Calculated properties

| formula | symmetry | case | expt. | theory | result |
|---|---|---|---|---|---|
| CdHgZnS3 | P3m1 | Sb substituting for S (next to 1 Cd and 3 Zn), 16.7% Sb | - | PBE | a 4.121 Å; cell parameter along the c axis 10.50 Å; avg. dopant–NN distance (4 neighbors) 2.740 Å; relative change in mean atomic volume 5.750 % |
| GaAl | Aem2 | - | - | PBE | a 4.564 Å; lattice parameter b 4.506 Å; cell parameter along the c axis 7.804 Å |
| cubic Laves phase LuFe₂ | - | scandium on the lutetium site, Sc doping level: 12.5% | - | PBE | a 7.115 Å; avg. dopant–NN distance (16 neighbors) 2.967 Å; relative change in mean atomic volume -0.933 % |
| Be₃ZnTe₄ | R3m | silver on the beryllium site (site 1 of 3), 1-in-12 replacement | - | PBEsol | a 4.066 Å; cell parameter along the c axis 40.21 Å; avg. dopant–NN distance (4 neighbors) 2.662 Å; relative change in mean atomic volume 1.855 % |
| L10 MnGa | - | - | - | PBEsol | a 2.671 Å; cell parameter along the c axis 3.577 Å |
| YLuTa₂O₈ | P2 | - | - | PBE | a 5.100 Å; lattice parameter b 5.579 Å; cell parameter along the c axis 5.283 Å |
| GeSi₃O₈ | Immm | bismuth on the germanium site, 1-in-4 replacement | - | PBEsol | a 5.555 Å; lattice parameter b 6.024 Å; cell parameter along the c axis 6.149 Å; avg. dopant–NN distance (6 neighbors) 2.098 Å; relative change in mean atomic volume 4.100 % |
| LaFeO₃ | R-3c | - | - | PBEsol | a 5.442 Å; cell parameter along the c axis 13.09 Å |
| SiH | P-3m1 | - | a = 3.83, c = 5.4 Å (diffraction) | r2SCAN+D3(BJ) | a 3.861 Å; ρ 1.515 g/cm³; mean nearest-neighbour distance 1.488 Å; mean interlayer d-spacing 4.942 Å |
| WMo₃S₈ | Pm | - | - | PBE+D3(BJ) | a 7.016 Å; lattice parameter b 3.154 Å; cell parameter along the c axis 9.436 Å; ρ 5.851 g/cm³; mean nearest-neighbour distance 2.399 Å; ∠(a, c) of the conventional cell 98.21 degrees |
| CdZnSSe | Pmm2 | in-plane biaxial strain of +0.75%, (100)-oriented, i.e. {100} in the tetragonal setting | - | PBEsol | a 3.968 Å; lattice parameter b 4.085 Å; cell parameter along the c axis 5.830 Å |
| In3PAsSb | Imm2 | - | - | PBE | a 4.431 Å; lattice parameter b 4.431 Å; cell parameter along the c axis 18.75 Å; ρ 5.160 g/cm³; mean nearest-neighbour distance 2.682 Å; closest atom–atom distance 2.630 Å |
| In2Ga3AlSb6 | Pmm2 | - | - | PBEsol | a 4.420 Å; lattice parameter b 13.29 Å; cell parameter along the c axis 6.268 Å |
| KNaH₂Se₂ | Pm | - | - | r2SCAN | a 4.300 Å; lattice parameter b 4.971 Å; cell parameter along the c axis 6.551 Å; ρ 2.683 g/cm³; mean nearest-neighbour distance 1.944 Å; average distance from Se to the nearest atom 1.470 Å |
| Ta₃SbO₁₀ | Pm | nitrogen on the oxygen site (site 1 of 10), N doping level: 5% | - | PBE | a 3.880 Å; lattice parameter b 3.874 Å; cell parameter along the c axis 13.18 Å; avg. dopant–NN distance (2 neighbors) 2.047 Å; relative change in mean atomic volume 0.125 % |
| Ge9Si | R3m | As substituting for Si, 1 in 4 | - | PBEsol | a 4.020 Å; cell parameter along the c axis 48.82 Å; avg. dopant–NN distance (4 neighbors) 2.522 Å; relative change in mean atomic volume 1.267 % |
| GaAl₂As₃ | Imm2 | - | - | PBEsol | a 4.024 Å; lattice parameter b 12.06 Å; cell parameter along the c axis 5.683 Å; ρ 4.195 g/cm³; mean nearest-neighbour distance 2.461 Å; closest atom–atom distance 2.460 Å |
| In₃GaP₄ | Pmm2 | magnesium on the indium site (site 2 of 2), +1.5% (001) epitaxial strain, dopant fraction 1/12 | - | PBEsol | a 4.134 Å; lattice parameter b 8.286 Å; cell parameter along the c axis 5.655 Å; avg. dopant–NN distance (4 neighbors) 2.528 Å; relative change in mean atomic volume -0.401 % |
| TaNbCN | R3m | - | - | LDA | a 3.113 Å; cell parameter along the c axis 15.28 Å |
| NaAg₂ | P6/mmm | - | - | PBEsol | a 4.849 Å; cell parameter along the c axis 2.807 Å |
| CdSbS₂Cl | Pnma | - | a = 9.585, b = 3.991, c = 12.443 Å (293 K, diffraction, on the paper's own axes) | PBE | a 9.654 Å; lattice parameter b 3.955 Å; cell parameter along the c axis 12.80 Å; ρ 4.535 g/cm³; mean nearest-neighbour distance 2.571 Å; closest atom–atom distance 2.491 Å |
| Na₃VO₄ | I-42m | titanium on the vanadium site, 1-in-4 replacement | - | PBEsol | a 5.011 Å; cell parameter along the c axis 9.552 Å; avg. dopant–NN distance (4 neighbors) 1.814 Å; relative change in mean atomic volume 1.315 % |
| Co | Fm-3m | Ir substituting for Co, 1 in 27 | - | PBEsol | a 3.484 Å; avg. dopant–NN distance (12 neighbors) 2.499 Å; relative change in mean atomic volume 1.868 % |
| HfWO₅ | Pmm2 | - | - | PBEsol | a 3.846 Å; lattice parameter b 13.20 Å; cell parameter along the c axis 3.868 Å |
| CoNiGeSi3 | R3m | Al substituting for Ni, 1 in 4 | - | PBE | a 3.917 Å; cell parameter along the c axis 19.26 Å; avg. dopant–NN distance (8 neighbors) 2.542 Å; relative change in mean atomic volume 3.976 % |
| HfZr₄Ti₂N₇ | Cm | carbon on the nitrogen site (next to 1 Hf, 2 Ti and 3 Zr), C doping level: 7.14% | - | r2SCAN | a 13.88 Å; lattice parameter b 3.181 Å; cell parameter along the c axis 7.801 Å; avg. dopant–NN distance (6 neighbors) 2.224 Å; relative change in mean atomic volume 0.594 % |
| ZnI₂ | - | selenium on the iodine site in a sheet, 1-in-24 replacement | - | r2SCAN | a 4.148 Å; separation of the outermost nuclei along the surface normal 3.507 Å; avg. dopant–NN distance (2 neighbors) 2.409 Å; relative change in area per atom -1.316 % |
| Pb₅SSe₄ | Immm | - | - | PBE | a 4.359 Å; lattice parameter b 6.168 Å; cell parameter along the c axis 21.81 Å; ρ 7.839 g/cm³; mean nearest-neighbour distance 3.064 Å; closest atom–atom distance 3.018 Å |
| WHfS₄ | P-6m2 | phosphorus on the sulfur site (next to 3 Hf), P doping level: 25% | - | r2SCAN+D3(BJ) | a 3.245 Å; cell parameter along the c axis 12.80 Å; avg. dopant–NN distance (3 neighbors) 2.705 Å; relative change in mean atomic volume -1.837 % |
| Ti₄CN₃ | P-3m1 | - | - | PBEsol | a 2.963 Å; cell parameter along the c axis 10.10 Å |
| ScGe₂SbTe₅ | P3m1 | - | - | rev-vdW-DF2 | a 4.212 Å; cell parameter along the c axis 17.07 Å |
| MgTe | - | (001) film, about 12 Å thick | - | PBE | a 4.225 Å; mean nearest-neighbour distance 2.879 Å; separation of the outermost nuclei along the surface normal 9.317 Å |